Simulation summary

[GGA-PBE] NbNO [I41md], (110) surface plane, 4.2-Å-thick slab: calculated minimum vertical band gap = 1.070 eV; vs measured: NbNO (P21/c): band gap 2.1 eV (film)
[HSE06] InGaSe2 [P3m1]: calculated minimum vertical band gap = 1.154 eV
[PBE0@PBE] Sn2SSe [Pmc21], sheet, 3 layers: calculated minimum vertical band gap = 2.135 eV
[PBE0@PBE] KSbS2 [C2/c], (001) surface plane, 11.7-Å-thick slab: calculated minimum vertical band gap = 2.826 eV; vs measured: bulk KSbS2 (C2/c): band gap 1.67 eV (polycrystal, 300 K, database entry flagged as not calculated)
[HSE06@PBE] Ge4NF4Cl [Cm], atomically thin sheet, 2-layer-thick film: calculated minimum vertical band gap = 2.983 eV
[PBE0@PBE] HfZrS4 [C2/m]: calculated minimum vertical band gap = 2.328 eV
[vdW-DF-C09] H4SnN2F2 [C2/m], sheet, 1 layer: calculated minimum vertical band gap = 3.871 eV
[LDA] AgCoO2 (silver cobalt oxide) [R-3m], (11-20) surface plane, 5.7-Å-thick slab (remark: doubtful: the gap is so narrow that the bands may be crossed or inverted): calculated minimum vertical band gap = 0.146 eV
[LDA] In2Al3As5 [Imm2], (100) surface plane, 4.1-Å-thick slab: calculated minimum vertical band gap = 1.744 eV
[HSE06@PBE] Ga2TeS [R3m]: calculated minimum vertical band gap = 1.127 eV
[HSE06@PBE] Pb2SeTe [P-1]: calculated minimum vertical band gap = 0.905 eV; vs measured: PbSe0.5Te0.5 (alloy, Fm-3m): band gap 0.3 eV (300 K, optical gap)
[rev-vdW-DF2] W2MoS3Se3 [Cm], sheet, 1 layer: calculated minimum vertical band gap = 1.661 eV
[GGA-PBE] RbAsF6 (rubidium hexafluoroarsenate) [R-3]: calculated minimum vertical band gap = 4.941 eV
[HSEsol] In3GaSe4 [Pm], atomically thin sheet, 2-layer-thick film: calculated minimum vertical band gap = 1.796 eV
[HSE06] GeSb2SeTe3 [R3m]: calculated minimum vertical band gap = 0.642 eV
[HSE06@PBE] hexagonal InGaO3, (10-10) surface plane, 11.5-Å-thick slab: calculated minimum vertical band gap = 2.687 eV; vs measured: bulk InGaO3 (β-Ga2O3 type, C2/m): band gap 3.3 eV (approximate)
[HSE06] Al2O3 (alumina) [Pbcn]: calculated minimum vertical band gap = 7.114 eV; vs measured: Al2O3 (α (sapphire), R-3c): band gap 8.8 eV
[GGA-PBE] Mg3P2 [Pn-3m], (111) surface, 13.9 Å film: calculated minimum vertical band gap = 1.305 eV; vs measured: bulk Mg3P2 (Ia-3): band gap 1.6 eV (approximate value)
[revPBE] CdZn3S2Se2 [P3m1], (11-20) surface plane, 4.0-Å-thick slab: calculated minimum vertical band gap = 2.778 eV
[HSE06@PBE] Pb2SnSe2Te [Imm2], (010) surface plane, 12.4-Å-thick slab: calculated minimum vertical band gap = 0.958 eV
[LAK] SnSi3 [P3m1], (11-20) surface, 4.0 Å film, hydrogen-capped: calculated minimum vertical band gap = 3.486 eV
[GGA-PBE] SrAs [P-62m] (remark: doubtful: the gap is so narrow that the bands may be crossed or inverted): calculated minimum vertical band gap = 0.903 eV
[HSE06] zinc-blende copper(I) chloride [F-43m], (110) surface plane, 7.5-Å-thick slab: calculated minimum vertical band gap = 3.074 eV; vs measured: bulk CuCl (γ, F-43m): band gap 3.39 eV
[HSE06@PBE] SiGe [C2/c], (001) surface plane, H-terminated 8.3 Å slab: calculated minimum vertical band gap = 2.069 eV
[GGA-PBE] GaAl2As2Sb [Cm]: calculated minimum vertical band gap = 0.692 eV
[GGA-PBEsol] Ga4Al2Sb3As3 [Cm], (010) surface, 12.5 Å film: calculated minimum vertical band gap = 0.566 eV
[LDA] Ga2S2Se [Imm2], (100) surface plane, 7.5-Å-thick slab: calculated minimum vertical band gap = 2.118 eV
[HSE06] HfSnS4 [C2/m], atomically thin sheet, layer number N = 1: calculated minimum vertical band gap = 1.886 eV
[r2SCAN+rVV10] Mo2Te3S [Cm], atomically thin sheet, 3-layer-thick film: calculated minimum vertical band gap = 0.388 eV
[revPBE+D3(BJ)] 3R-gallium selenide, atomically thin sheet, layer number N = 1: calculated minimum vertical band gap = 2.239 eV; vs measured: GaSe (R3m): band gap 3.0 eV (film, doped, 2 layers, 77 K, Scanning tunnelling spectroscopy)
[GGA-PBEsol] AsP [R3m], (11-20) surface plane, 5.4-Å-thick slab: calculated minimum vertical band gap = 0.560 eV; vs measured: bulk AsP (alloy, Cmce): band gap 0.23 eV (FTIR absorption)
[LDA] Sb4S3Se3 [Pmn21], atomically thin sheet, layer number N = 1: calculated minimum vertical band gap = 1.195 eV; vs measured: Sb4S3Se3 (alloy, Pnma): band gap 1.33 eV (nanostructure, optical absorption)